DFT results

Task: estimate the r2SCAN+rVV10 result for the lead zirconium hafnium oxide Pb$_{3}$ZrHf$_{2}$O$_{9}$ in #164.
Answer: computed electronic band gap 2.87 eV

Q: What does rev-vdW-DF2 give for W$_{2}$Mo$_{2}$Se$_{3}$Te$_{5}$ in #6 (+1.5% uniaxial strain along [010], other dimensions held)?
A: The DOS within ~0.4 eV of E$_{F}$ is 0.318 states/eV per atom, the strain energy per atom is 2.286 meV per atom and the σ (uniaxial, tension positive) is 1.744 GPa.

Q: What does PBE give for the magnesium zinc oxide MgZnO$_{2}$ in #156?
A: The theoretical density is 4.122 g/cm3, the average distance from each atom to its closest neighbor is 1.995 angstrom, the length of lattice vector a is 3.298 angstrom, the c-axis lattice parameter is 5.203 angstrom and the minimum pair distance r$_{min}$ around Zn sites is 2.005 angstrom.

Task: estimate the HSE06@PBE result for M'-type YTaO$_{4}$ (at 10 GPa).
Answer: computed electronic band gap 5.92 eV
Measurements on YTaO4 (P2/c) find an optical gap of 5.1 eV (at an unstated temperature, from absorption and luminescence, on a powder).

Q: What does PET-OMat-S (machine-learned potential) give for CoNi$_{7}$SiGe$_{7}$ in #8 (+2.25% biaxial strain in the (100) plane)?
A: The mean atomic volume is 13.6 Å³ per atom.

Task: estimate the PBE result for the cesium scandium chloride CsScCl$_{3}$ in #194.
Answer: theoretical density 3.110 g/cm3, average distance from each atom to its closest neighbor 2.834 angstrom, length of lattice vector a 7.645 angstrom, c-axis lattice parameter 5.996 angstrom and average Sc-site bond length (8 nearest neighbors) 2.699 angstrom
Experiment gives it a = 7.35, c = 6.045 Å (2H hexagonal perovskite (CsNiCl3 type)).

Q: What does PBE give for the Mn-Bi compound MnBi in #194 (spins alternating (10-10) planes)?
A: The mean atomic volume is 22.6 Å³ per atom.
When MnBi (P63/mmc) is measured, the volume is 24.50 Å³/atom (diffraction).

Q: What does PBEsol give for the indium gallium antimonide In$_{2}$GaSb$_{3}$ in #156?
A: The length of lattice vector a is 4.516 angstrom, the c-axis lattice parameter is 11.08 angstrom, the theoretical density is 5.637 g/cm3, the average distance from each atom to its closest neighbor is 2.735 angstrom, the smallest first-neighbour distance of indium is 2.792 angstrom and the longest In–neighbour distance in the first coordination sphere is 2.823 angstrom.

Task: estimate the PBEsol result for MgZn3O4 in Cm (+1% uniaxial strain along [001], other dimensions held).
Answer: hole effective mass (harmonic mean over directions) 0.610 m_e, strain energy per atom 0.598 meV per atom and σ (uniaxial, tension positive) 1.951 GPa

Q: What does r2SCAN give for the cadmium mercury telluride CdHgTe$_{2}$ in #156 (-3% uniaxial strain along [11-20], other dimensions held)?
A: The computed minimum direct band gap is 0.178 eV.

Task: estimate the PET-MAD-S 1.6 (machine-learned potential) result for the gallium phosphide GaP in #205.
Answer: mean atomic volume 18.8 Å³ per atom
When GaP (F-43m) is measured, the volume is 20.24 Å³/atom (diffraction).

Q: What does PBE give for double perovskite Cs$_{2}$AgInBr$_{6}$?
A: The mean atomic volume is 35.2 Å³ per atom.

Q: What does PW91 give for the sodium niobium oxide NaNbO$_{3}$ in #161?
A: The computed electronic band gap is 2.72 eV.
Experimentally, NaNbO3 (Pbcm) has a band gap of 3.26 eV.

Task: estimate the PBEsol result for the Fe-Pt-Pd-Ni compound FePtPdNi in #47 (+1.5% biaxial strain in the (010) plane).
Answer: longest Fe–neighbour distance in the first coordination sphere 2.682 angstrom and strain along the (010) plane normal -1.728 %

Q: What does HSE06@PBE give for La$_{4}$N$_{2}$S$_{3}$ in #58?
A: The computed minimum direct band gap is 2.665 eV.

Q: What does LDA give for α-cristobalite GeO2 in P41212 (-2.4% biaxial strain in the (001) plane)?
A: The mean atomic volume is 12.5 Å³ per atom.
Measurements on unstrained GeO2 (P42/mnm) find a volume of 9.26 Å³/atom (diffraction).